Computed values

We ran TM on LuFeNO in P4/mmm and found that its calculated energy band gap is 0.00 eV.
When a (100) slab of Sr2IrO3 in Immm (t_film = 3.6 Å) is calculated with GGA-PBEsol, the calculated energy band gap is 0.00 eV.
When Pb6S5Te in C2/m is calculated with sX-LDA, the calculated energy band gap is 0.55 eV.
When a (010) slab of Ti3Ru in Cmcm (t_film = 13.3 Å) is calculated with HSE12s, the calculated energy band gap is 0.00 eV.
We ran HSE on a (100) slab of SrRuIrGa2 in I-4m2 (t_film = 12.7 Å) and found that its calculated energy band gap is 0.00 eV.
We ran HISS on Sn2Zr3Se8 in C2/m and found that its calculated energy band gap is 1.39 eV.
When CaMnIrO4 in P2/m is calculated with HSE (remark: doubtful), the calculated energy band gap is 1.23 eV.
When a (010) slab of zirconia in C2/m (t_film = 16.3 Å) is calculated with HSE, the calculated energy band gap is 5.39 eV. Measurements on bulk ZrO2 (phase not stated) find a band gap of 5.8 eV (indirect).
We ran GGA-PBEsol on AlIn5P2As3Sb in Pm and found that its calculated energy band gap is 0.00 eV.
When the (11-20) surface of SrSbAsO6 in P312 (7.7 Å film) is calculated with SCAN+rVV10, the calculated energy band gap is 2.81 eV.
We ran DFT-LDA on Ga6Te2Se3S in Cm and found that its calculated energy band gap is 1.06 eV.
When LaTeO4F in C2/m is calculated with SG4, the calculated energy band gap is 3.22 eV.
When PdNi2Al3 in P4/mmm is calculated with HSE03, the calculated energy band gap is 0.00 eV.
When GaSiP in Cm is calculated with DFT-LDA, the calculated energy band gap is 0.94 eV.
When the (001) surface of monoclinic NaSbS2 in C2/c (8.5 Å film) is calculated with PBEsol+D3, the calculated energy band gap is 0.73 eV. Experiment gives bulk NaSbS2 (monoclinic, C2/c) a band gap of 1.73 eV (powder, 300 K, UV-Vis diffuse reflectance).
We ran r2SCAN+D3(BJ) on the (110) surface of Zr2Al3 in P4/m (4.7 Å film) and found that its calculated energy band gap is 0.00 eV.
We ran HSE on a thin film exposing the (001) face of MgScPt (≈8-Å-thick layer, indices in the ordered crystal's lattice basis) and found that its calculated energy band gap is 0.00 eV.
We ran HSE on the (100) surface of Cs2MoOF5 in I4mm (6.4 Å film) and found that its calculated energy band gap is 3.38 eV.
We ran r2SCAN+D3(BJ) on a sheet of HfZr3Se8 in R-3m (2 layers) and found that its calculated energy band gap is 0.72 eV.
We ran N12 on the (001) surface of YMoN3 in C2/c (5.8 Å film) and found that its calculated energy band gap is 1.50 eV.
We ran DFT-LDA on the (010) surface of CsZnInP2 in C2/m (8.3 Å film) and found that its calculated energy band gap is 0.60 eV.
When a (11-20) slab of ordered Ga0.6Al0.4P0.6Sb0.4 in R3m (t_film = 6.1 Å) is calculated with DFT-LDA, the calculated energy band gap is 0.23 eV.
When a (11-20) slab of BaAgZn2 in R3m (t_film = 9.0 Å) is calculated with HSE, the calculated energy band gap is 0.00 eV.
We ran r²SCAN on a (001) slab of Mg2PdAu8 in C2/m (t_film = 18.6 Å) and found that its calculated energy band gap is 0.00 eV.